Simulation summary

Ga<sub>2</sub>NP (#115) by DSH -> theoretical minimum direct energy gap 1.508 eV
In2Bi3SbTe2 (P1) by PET-OMat-S (machine-learned potential) -> polycrystalline shear modulus in the Voigt-Reuss-Hill approximation 12.57 GPa, E<sub>VRH</sub> 31.50 GPa, ω<sub>max</sub>(Γ) of the simulation cell 141.7 cm⁻¹, mixing enthalpy with respect to P-1 InSb<sub>2</sub>Te and P-1 InBi<sub>2</sub>Te -2.243 meV atom⁻¹, Voigt-Reuss-Hill Poisson ratio ν<sub>VRH</sub> 0.253, v<sub>L</sub> (polycrystal) 2.254 km s⁻¹
ordered Sr<sub>0.5</sub>Ba<sub>0.5</sub>O<sub>2</sub> (#12) by r2SCAN -> static dielectric constant κ 13.4
BaCaOS (#186) by PBEsol+U+D4 -> polycrystalline shear modulus in the Voigt-Reuss-Hill approximation 19.04 GPa, E<sub>VRH</sub> 51.15 GPa, elastic tensor component C<sub>11</sub> 79.26 GPa, elastic tensor component C<sub>12</sub> 43.19 GPa, elastic tensor component C<sub>13</sub> 45.07 GPa
HfSnS4 (I-4) by B1WC -> theoretical minimum direct energy gap 2.717 eV
CsNdS<sub>2</sub> (#194), at 2 GPa by r2SCAN -> mean atomic volume 29.8 Å^3/atom
tellurium (#152), at 2 GPa by r2SCAN (remark: without LO-TO splitting) -> top zone-centre optical mode 136 cm⁻¹; vs expt.: Te (P3221) at ambient pressure: highest zone-centre phonon 142 cm⁻¹ (Raman)
tellurium dioxide (#26) by r²SCAN+rVV10 -> mean atomic volume 14.9 Å^3/atom; vs expt.: TeO2 (P41212): volume 14.70 Å³/atom (diffraction)
ordered Mg<sub>0.125</sub>Cd<sub>0.25</sub>Zn<sub>0.625</sub>O (#156) by mBJ -> hole effective mass m<sub>h</sub>* harmonically averaged over directions 1.347 mₑ
NiB<sub>4</sub> (#166) by HISS+SOC -> theoretical band gap 0.00 eV
Li<sub>2</sub>CaMgBr<sub>4</sub>Cl<sub>2</sub> (#1) by PET-MAD-S 1.6+D3(BJ) (machine-learned potential) -> mean atomic volume 24.1 Å^3/atom
Li<sub>2</sub>ZnGeSe<sub>4</sub> (#121) by GW (G0W0 from r²SCAN) -> theoretical minimum direct energy gap 2.815 eV; vs expt.: Li2ZnGeSe4 (monoclinic, Pc): band gap 1.86 eV
LiMgTlO<sub>3</sub> (#44) by r2SCAN -> ΔH<sub>f</sub> -1.84 eV per atom
Ba<sub>2</sub>PtH<sub>4</sub> (#139) by LDA -> ΔH<sub>f</sub> -0.67 eV per atom
ZrAgAu4 (F-43m), on the lattice of ZrAgCu4 by HSE06 (remark: without LO-TO splitting) -> top zone-centre optical mode 420 cm⁻¹
LT-TiPtGe, at 10 GPa by HSE12s -> theoretical minimum direct energy gap 2.721 eV
CsRbAuBr (F-43m) by OFR2 -> mean atomic volume 35.9 Å^3/atom
ordered ZnAl<sub>1.5</sub>In<sub>0.5</sub>O<sub>4</sub> (#166) by LDA (remark: doubtful: it includes the strain energy of another functional's geometry) -> ΔH<sub>f</sub> -2.84 eV per atom
VPbO<sub>2</sub> (#166), +3% uniaxial strain along [1-100], other dimensions held by PBEsol (remark: doubtful) -> E(ε) − E(0) 3.721 meV atom⁻¹
PdCo<sub>8</sub> (#139), +2% biaxial strain in the (001) plane by PBEsol -> electronic DOS in a window of about ±0.2 eV centered on the Fermi energy 1.075 states/eV per atom, spin polarization near E<sub>F</sub> -71.71 %, largest single-site spin moment (m<sub>max</sub>) 1.742 μB, E(ε) − E(0) 7.309 meV atom⁻¹, average in-plane stress (tensile positive) 4.943 GPa
Ba<sub>2</sub>AgAs (#225) by r²SCAN+D3(BJ) -> mean atomic volume 32.0 Å^3/atom
K2WO4 (Fd-3m) by PBEsol -> ΔH<sub>f</sub> -2.19 eV per atom; vs expt.: K2WO4 (C2/m): formation enthalpy -2.2362 eV/atom
ordered Hg<sub>0.25</sub>Zn<sub>0.25</sub>Cd<sub>0.5</sub>Te (#25) by PBEsol -> bulk modulus B<sub>0</sub> 43 GPa
KAuSe<sub>2</sub> (#127), -2% biaxial strain in the (100) plane by HSE06 -> theoretical band gap 1.77 eV